First-principles data

AlAsO4 [No. 82] / r2SCAN0 / mean atomic volume: 16.4 Å³ per atom [experiment: AlAsO4 (P3121): volume 13.61 Å³/atom (173 K, diffraction)]
NiB [No. 225] / DFT-PBE / density: 6.51 g/cm³ / atomisation energy per atom: 5.21 eV/atom / D(E_F): 0.35 per eV per atom [experiment: NiB (CrB type, Cmcm): density 7.13 g/cm³]
Li2GaCrO4 [P2/c], double counting: following, kelvin: 600 / PBEsol+DMFT at 600 K, paramagnetic / PM-phase electronic gap within DMFT: 3.4 eV / DMFT long-time local moment along one axis in the paramagnetic state, maximum over sites: 2.9 Bohr magnetons / largest single-axis instantaneous local moment from dynamical mean-field theory: 3.06 Bohr magnetons
FeTi4(PO4)6 [No. 148] / r2SCAN+U (remark: the magnetic order is undecided) / maximum atomic magnetic moment μ_max: 3.56 Bohr magnetons / magnetic polarization J: 0.11 T